Simulation summary

rVV10 gives LuCo<sub>3</sub>B<sub>2</sub> (P6/mmm) an E<sub>form</sub> of -0.48 eV atom⁻¹.

DFT (r2SCAN) gives Ni3Sn4 (C2/m) an E<sub>form</sub> of -0.17 eV atom⁻¹. When it is measured, the formation enthalpy is -168 kJ/mol.

r2SCANh predicts that BaAl4Se7 (Pc) (on the r2SCAN+rVV10 structure) has a calculated minimum direct band gap of 3.48 eV.

SCAN gives ilmenite MgTiO<sub>3</sub> an incompressibility of 183 GPa. When MgTiO3 (R-3) is measured, the bulk modulus is 161 GPa (single crystal, high-pressure single-crystal X-ray diffraction).

B3LYP predicts that Cr (Im-3m) has a c<sub>33</sub> of 232 GPa, a c<sub>44</sub> of 89.3 GPa and a c<sub>66</sub> of 89.3 GPa. In experiments on it, the C44 is 99 GPa (bcc, 298 K).

r2SCAN+rVV10 predicts that kalininite (ZnCr<sub>2</sub>S<sub>4</sub>) (remark: without LO-TO splitting) has an ω<sub>max</sub>(Γ) of 392 cm-1.

r2SCAN+U gives spinel ZnFe<sub>2</sub>O<sub>4</sub> (Fd-3m) an incompressibility of 184 GPa. Experimentally, it has a bulk modulus of 178 GPa (spinel, powder, 298 K, isothermal, third-order Birch-Murnaghan fit, high-pressure X-ray diffraction).

DFT (LDA) gives EuGa2Se4 (Fddd) an E<sub>form</sub> of -1.02 eV atom⁻¹.

PBE0 predicts that Bi2ZnB2O7 (Pba2) (single point on the r2SCAN geometry) has a calculated E<sub>g</sub> of 4.43 eV. Measurements on Bi2ZnB2O7 (phase not stated) find a band gap of 3.03 eV.

HSEsol predicts that Fe2SiO4 (Pnma) has a calculated E<sub>g</sub> of 2.88 eV.

PBE0 gives Rb(H<sub>2</sub>SeO<sub>3</sub>)(HSeO<sub>3</sub>) (P2<sub>1</sub>2<sub>1</sub>2<sub>1</sub>) a length of lattice vector a of 6.029 angstrom, a lattice parameter b of 6.462 angstrom and a lattice parameter c of 18.080 angstrom. When it is measured, a = 5.919, b = 6.252, c = 17.951 Å (diffraction, on the paper's own axes).

revPBE+D3 gives NaCl-type RbI an electronic contribution to the dielectric constant of 2.72. In experiments on RbI (Fm-3m), the electronic permittivity is 2.63 (NaCl type).

GLLB-SC predicts that orthorhombic SrPbO<sub>3</sub> (Pnma) (at the r2SCAN geometry) has a calculated minimum direct band gap of 1.48 eV. Experiment gives it a band gap of 1.76 eV (optical).

hybrid DFT (HSE06) predicts that brown phase BaNd<sub>2</sub>CuO<sub>5</sub> (at the r2SCAN+U geometry) (remark: on the structure from r²SCAN+U) has an electronic contribution to the dielectric constant of 4.44.

HISS predicts that rock-salt LaP (Fm-3m) (at the r2SCAN+rVV10 geometry) has a calculated minimum direct band gap of 0.72 eV.

HSEsol gives double perovskite Sr<sub>2</sub>YTaO<sub>6</sub> an E<sub>form</sub> of -3.38 eV atom⁻¹.